Calculated properties

Compound, Symmetry, Case, Theory, Remark, Result, experiment
Hf2TaC3, C2/m, "(100)-oriented surface, film thickness 13.6 Å", PBE, doubtful: it includes the strain energy of another functional's geometry, surface energy 1.66 J/m², -
HInO2, Pmn21, "(100)-oriented surface, film thickness 6.6 Å", PBEsol, -, calculated smallest direct gap 1.785 eV, "HInO2 (Pmn21): optical gap 3.7 eV (at an unstated temperature, by diffuse reflectance, on a powder)"
ZnSnAsSb, R3m, "neutral Sb vacancy (V_Sb), calculated in a cell of 28 atoms", PBE, -, density of states within about 0.4 eV of the Fermi level 0.232 states/eV per atom, -
HZO, I41/a, -, GW (G0W0 from PBE), -, calculated band gap 5.91 eV, -
Fe2S3O12, R-3, "Co substituting for Fe (site 2 of 2), 1 in 4", PBE, -, net spin moment of the cell 19 μB; largest spin moment on one atom 4.037 μB, -
HfSnPt2S8, C2/m, -, PBE+D3(BJ), -, formation energy -0.73 eV per atom, -
rock-salt HfN, Fm-3m, -, CHGNet 0.3.0 (machine-learned potential), -, volume 11.6 Å³ per atom, volume 11.53 Å³/atom (diffraction)
PdAuCuSn2, P3m1, -, PBEsol, -, formation energy -0.23 eV per atom, -